Calculated properties

With DFT (PBE), we obtain for orthorhombic TaNb2N3 [No. 31] (+1.6% equibiaxial strain in (001)) a density of states within about 0.4 eV of the Fermi energy of 0.098 states/eV per atom, an E_strained − E_unstrained of 11.98 meV per atom and a mean in-plane normal stress in the tension-positive convention of 10.91 GPa. Calculations on tetragonal Fe2Co3Ag3 [No. 99] with EAM (force field) yield a volume of 13.7 A^3/atom. Calculations on monoclinic VWSi4 [No. 12] (uniaxial [010] strain of +3%, laterally clamped) with r2SCAN meta-GGA yield a mean NN distance of 2.575 angstrom, a shortest W–neighbor distance in the first coordination shell of 2.619 angstrom and a d_max from W to its first coordination shell of 2.637 angstrom. Calculations on orthorhombic SrCaTi2O6 [No. 65] (same cell size and shape as SrCaZr2O6) with HSE06 hybrid DFT yield a computed Eg (direct) of 3.139 eV. Calculations on hexagonal CrVS4 [No. 187] ([11-20], [0001] shear strain component = +6.75%) with r2SCAN meta-GGA yield a net magnetic moment μ of 0.15 μB/atom. Experiment gives unstrained SrTe (Fm-3m) a refractive index of 2.408 (at 589 nm). With DFT (PBEsol), we obtain for rock-salt SrTe [Fm-3m] (-3.6% biaxial strain in the (111) plane, other dimensions held) a softest optical mode frequency at q = 0 (negative if unstable) of 136.1 cm-1, a direction-averaged optical dielectric constant of 6.557, an isotropically averaged refractive index n(λ → ∞) of 2.561 and a ne − no of 0.005. When AuBr (P42/ncm) is measured, the volume is 28.02 Å³/atom (diffraction). With DFT-LDA, we obtain for P-gold monobromide a volume of 25.4 A^3/atom. With DFT-LDA, we obtain for CsCl-type RuSi [Pm-3m] (remark: without LO-TO splitting) a highest optical phonon frequency at Γ of 238 cm-1. Calculations on orthorhombic GdRuGe [No. 62] with PBE+U yield a net magnetic moment μ of 2.42 μB/atom. With DFT (PBE), we obtain for rhombohedral Au2BiCl [No. 160] a volume of 29.1 A^3/atom. With WC, we obtain for a sheet of Nb4SiSe4 (on the lattice of Nb4SiTe4) an E_vac − EF of 5.28 eV. Measurements on HfO2 (tetragonal, P42/nmc) find a density of 10010 kg/m³. With r2SCAN meta-GGA, we obtain for tetragonal hafnium dioxide an a-axis lattice constant of 3.577 angstrom, a unit-cell parameter c of 5.202 angstrom, a ρ of 10.50 g/cm3 and a mean NN distance of 2.059 angstrom.